Simulation summary

crystal & symmetry & case & functional & remark & result & lab value \\
\hline
CuInAl4O8 & #216 & neutral aluminum monovacancy (V_Al), 28-site supercell & hybrid DFT (HSE06) & doubtful & computed widest gap near the Fermi level 1.086 eV & - \\
chalcopyrite CdSiSb2 & - & - & GLLB-SC & - & mean electron effective mass 0.04 electron masses & - \\
In6TeS2Se3 & Cm & - & HISS & - & mean electron effective mass 0.15 electron masses & - \\
Ga4Al2BP7 & #160 & neutral gallium monovacancy (V_Ga) (site 3 of 4), 56-site supercell & DFT (LDA) & doubtful: the moment doesn't fit the electron count, so bands are partly filled on this k-mesh & net spin moment of the cell 1.132 μB; largest spin moment on one atom 0.515 μB & - \\
zinc telluride & - & - & vdW-DF-cx & - & computed widest gap near the Fermi level 1.193 eV; computed gap between filled and empty levels 1.193 eV & band gap 2.26 eV \\
Mg4PdAl & #97 & (100)-oriented surface, thickness t = 13.4 Å & MS-B86bl & - & surface energy 0.92 J/m² & - \\
InGa3Al4N8 & #1 & neutral aluminum-on-gallium antisite defect (Al_Ga) (site 2 of 3), 32 atoms per supercell, pure elements as reference & PET-OMat-S (machine-learned potential) & - & formation energy -1.85 eV & - \\
V8Sn & - & (101) film, about 12 Å thick ({310} on the underlying cubic axes) & DFT (PBEsol) & - & work function 3.75 eV & - \\
fergusonite lutetium tantalate & #15 & calcium on the tantalum site (Ca_Ta), substituted fraction x = 1/4 & DFT (r2SCAN) & - & net spin moment of the cell 3 μB; largest spin moment on one atom 0.646 μB & - \\
Fr3IrF6 & #225 & - & DFT (PBEsol) & - & volume 22.3 Å³ per atom & - \\
IrO2 & Pa-3 & P substituting for O, 1 in 16 & vdW-DF-C09 & - & density of states within about 0.4 eV of the Fermi level 0.589 states/eV per atom & - \\
Pd2Ni & #139 & (001)-oriented surface, thickness t = 10.9 Å & PBEsol+DMFT & - & largest lasting moment of a d shell in the paramagnet 0.723 μB; largest instantaneous moment of a d shell 1.059 μB; mass enhancement of the quasiparticles 2.146 & - \\
Pd8Al & - & (001)-cut slab, film thickness ~8 Å & DFT (PBEsol) & - & work function 5.08 eV & - \\
La3Co & #62 & (100)-oriented surface, thickness t = 10.4 Å & r2SCAN+SOC & - & density of states within about 0.2 eV of the Fermi level 1.184 states/eV per atom & - \\
Co2AlSi & #123 & (110)-oriented surface, thickness t = 11.4 Å & DFT (r2SCAN) & - & computed band gap 0.00 eV & - \\
K5CoSeO2 & #123 & - & vdW-DF-C09 & - & largest spin moment on one atom 1.651 μB & - \\